Computed values

According to DFT-PBEsol, CrNi14Cu (space group P4/mmm) has an a-axis lattice constant of 4.915 Å and a c lattice constant of 6.922 Å.
At the DFT (r2SCAN) level, Cd2InSbO6 (space group R3) shows an a-axis lattice constant of 5.561 Å and a c lattice constant of 14.11 Å.
At the DFT (r2SCAN) level, hexagonal Nb5Ge3 shows an a-axis lattice constant of 7.673 Å and a c lattice constant of 5.311 Å. Experiment gives Nb5Ge3 (P63/mcm) a = 7.65, c = 5.33 Å (hexagonal, impurity phase in Nb3Ge sample).
According to DFT (r2SCAN), Ge substituting for Sn in BeAg2SnS4 (space group I-4) (1 in 4) has an a-axis lattice constant of 5.717 Å, a c lattice constant of 10.20 Å, an avg. dopant–NN distance (4 neighbors) of 2.246 Å and a change in cell volume per atom of -1.765 %.
According to DFT (r2SCAN), a carbon-for-nitrogen substitution (C_N) (site 2 of 4) in ordered Sc0.875Ga0.125N (space group C2/m) (site fraction 1/24) has an a-axis lattice constant of 13.81 Å, a lattice parameter b of 3.171 Å, a c lattice constant of 10.47 Å, an avg. dopant–NN distance (6 neighbors) of 2.231 Å and a change in cell volume per atom of 0.555 %.
According to DFT (r2SCAN), V substituting for Nb in NbPO5 (space group P4/nmm) (1 in 4) has an a-axis lattice constant of 6.351 Å, a c lattice constant of 4.129 Å, an avg. dopant–NN distance (5 neighbors) of 1.836 Å and a change in cell volume per atom of -1.456 %.
According to DFT (r2SCAN), Zr substituting for La (9-fold site) in La4NiGa3 (space group Pmm2) (1 in 16) has an a-axis lattice constant of 4.296 Å, a lattice parameter b of 4.542 Å, a c lattice constant of 10.62 Å, an avg. dopant–NN distance (9 neighbors) of 3.088 Å and a change in cell volume per atom of -2.086 %.
According to DFT (r2SCAN), CdIn11Ga4As12Sb4 (space group Cm) has an a-axis lattice constant of 15.07 Å, a lattice parameter b of 17.01 Å and a c lattice constant of 8.686 Å.
According to DFT (r2SCAN), Ir substituting for Pt (site 1 of 2) in Pt4Cu3 (space group I4/mmm) (1 in 20) has an a-axis lattice constant of 2.744 Å, a c lattice constant of 25.42 Å, an avg. dopant–NN distance (12 neighbors) of 2.705 Å and a change in cell volume per atom of -0.197 %.
According to DFT (r2SCAN), a gallium-for-magnesium substitution (Ga_Mg) in Mg6TiO8 (space group Fm-3m) (4.17% Ga doping) has an a-axis lattice constant of 8.423 Å, an avg. dopant–NN distance (6 neighbors) of 2.037 Å and a change in cell volume per atom of -0.149 %.
According to hybrid DFT (HSE06), a gallium-for-tantalum substitution (Ga_Ta) in B-tantalum pentoxide (12.5% Ga doping) has an a-axis lattice constant of 12.76 Å, a lattice parameter b of 4.894 Å, a c lattice constant of 5.543 Å, an avg. dopant–NN distance (6 neighbors) of 1.980 Å and a change in cell volume per atom of 0.262 %.
According to DFT (r2SCAN), Li substituting for Sc in ScAlO3 perovskite (space group Pnma) (1 in 8) has an a-axis lattice constant of 5.246 Å, a lattice parameter b of 7.132 Å, a c lattice constant of 4.953 Å, an avg. dopant–NN distance (8 neighbors) of 2.340 Å and a change in cell volume per atom of -0.174 %.
At the DFT (r2SCAN) level, a boron-for-gallium substitution (B_Ga) (site 2 of 3) in In2Ga5Sb7 (space group I-4m2) (site fraction 1/10) shows an a-axis lattice constant of 4.375 Å, a c lattice constant of 43.40 Å, an avg. dopant–NN distance (4 neighbors) of 2.376 Å and a change in cell volume per atom of -3.035 %.
According to DFT-PBEsol, LuCu2O4 (space group I4_1/a) has an a-axis lattice constant of 5.548 Å and a c lattice constant of 9.461 Å.
At the DFT-PBEsol level, Bi substituting for Se (site 1 of 2) in a sheet of Sb2Se3 (1 in 18) shows an a-axis lattice constant of 4.099 Å, a lattice parameter b of 12.90 Å, a thickness t measured between outermost atomic centres of 3.363 Å, an avg. dopant–NN distance (2 neighbors) of 2.932 Å and a ΔA_atom/A_atom of -0.652 %.
According to DFT (r2SCAN), HfTiN (space group P3m1) has an a-axis lattice constant of 3.124 Å and a c lattice constant of 4.966 Å.
According to DFT (r2SCAN), RbFeO6I (space group P312) has an a-axis lattice constant of 5.017 Å, a c lattice constant of 6.392 Å, a ρ_calc of 4.340 g/cc, a mean distance to the closest neighbouring atom of 1.991 Å and a shortest interatomic contact of 1.878 Å.
According to DFT (r2SCAN), a bismuth-for-antimony substitution (Bi_Sb) in YZrSb (space group I4/mmm) (site fraction 1/10) has an a-axis lattice constant of 4.282 Å, a c lattice constant of 16.68 Å, an avg. dopant–NN distance (9 neighbors) of 3.145 Å and a change in cell volume per atom of 0.478 %.
According to DFT (r2SCAN), an indium-for-gallium substitution (In_Ga) in AgCuGa (space group P-6m2) (site fraction 1/12) has an a-axis lattice constant of 4.317 Å, a c lattice constant of 2.795 Å, an avg. dopant–NN distance (11 neighbors) of 2.814 Å and a change in cell volume per atom of 1.290 %.
At the hybrid DFT (HSE06) level, Au substituting for Zn in ZnBF5 (space group C2/c) (1 in 4) shows an a-axis lattice constant of 7.361 Å, a lattice parameter b of 8.333 Å, a c lattice constant of 7.229 Å, an avg. dopant–NN distance (2 neighbors) of 1.993 Å and a change in cell volume per atom of 6.202 %.
According to DFT (r2SCAN), a phosphorus-for-arsenic substitution (P_As) (next to 4 Y and 2 Zr) in Y3ZrAs4 (space group Cmmm) (site fraction 1/16) has an a-axis lattice constant of 8.093 Å, a lattice parameter b of 11.40 Å, a c lattice constant of 4.030 Å, an avg. dopant–NN distance (6 neighbors) of 2.812 Å and a change in cell volume per atom of -0.474 %.
According to r2SCAN+rVV10, a cobalt-for-chromium substitution (Co_Cr) in TlCrO2Cl2 (space group Pmm2) (site fraction 1/4) has an a-axis lattice constant of 3.425 Å, a lattice parameter b of 3.888 Å, a c lattice constant of 8.146 Å, an avg. dopant–NN distance (4 neighbors) of 2.145 Å and a change in cell volume per atom of -0.391 %.
According to rev-vdW-DF2, H2MoO3Cl2 (space group Pmn21) has an a-axis lattice constant of 9.092 Å, a lattice parameter b of 3.866 Å and a c lattice constant of 6.928 Å. As measured, it has a = 9.23, b = 3.89, c = 6.913 Å (diffraction, on the paper's own axes).
According to r2SCAN+rVV10, an yttrium-for-tantalum substitution (Y_Ta) (site 1 of 2) in ordered TaW0.5Mo0.5S4 (space group P3m1) (site fraction 1/6) has an a-axis lattice constant of 3.291 Å, a c lattice constant of 24.69 Å, an avg. dopant–NN distance (6 neighbors) of 2.635 Å and a change in cell volume per atom of 2.602 %.
According to DFT (r2SCAN), Co substituting for Mg in ilmenite-type MgGeO3 (space group R-3) (1 in 8) has an a-axis lattice constant of 4.945 Å, a c lattice constant of 13.76 Å, an avg. dopant–NN distance (6 neighbors) of 2.117 Å and a change in cell volume per atom of 0.173 %.
According to DFT (r2SCAN), Ca2ScAg3 (space group P4/mmm) has an a-axis lattice constant of 3.550 Å and a c lattice constant of 11.01 Å.
At the DFT (r2SCAN) level, Sc3InO6 (space group R-3) shows an a-axis lattice constant of 5.426 Å and a c lattice constant of 15.05 Å.
According to DFT (r2SCAN), a copper-for-gallium substitution (Cu_Ga) in MAX-phase Mo2GaC (site fraction 1/8) has an a-axis lattice constant of 3.045 Å, a c lattice constant of 13.12 Å, an avg. dopant–NN distance (12 neighbors) of 2.898 Å and a change in cell volume per atom of -0.532 %.
According to DFT (r2SCAN), an aluminum-for-tin substitution (Al_Sn) (next to 3 Si and 1 Sn) in ordered Sn0.3125Ge0.4375Si0.25 (space group P3m1) (site fraction 1/15) has an a-axis lattice constant of 4.132 Å, a c lattice constant of 27.49 Å, an avg. dopant–NN distance (4 neighbors) of 2.490 Å and a change in cell volume per atom of -1.175 %.
According to DFT-PBEsol, Ge substituting for Si in Sr2RuRhSi2 (space group P-4m2) (25% Ge) has an a-axis lattice constant of 4.196 Å, a c lattice constant of 7.648 Å, an avg. dopant–NN distance (4 neighbors) of 2.479 Å and a change in cell volume per atom of -0.449 %.
According to DFT (r2SCAN), a gallium-for-silicon substitution (Ga_Si) in HfSiC2 (space group P-4m2) (site fraction 1/8) has an a-axis lattice constant of 3.321 Å, a c lattice constant of 4.785 Å, an avg. dopant–NN distance (4 neighbors) of 2.131 Å and a change in cell volume per atom of 1.005 %.
At the hybrid DFT (HSE06) level, Na4AgI5 (space group R-3m) shows an a-axis lattice constant of 4.539 Å, a c lattice constant of 55.53 Å, a ρ_calc of 4.195 g/cc, a mean distance to the closest neighbouring atom of 3.195 Å and a shortest interatomic contact of 3.115 Å.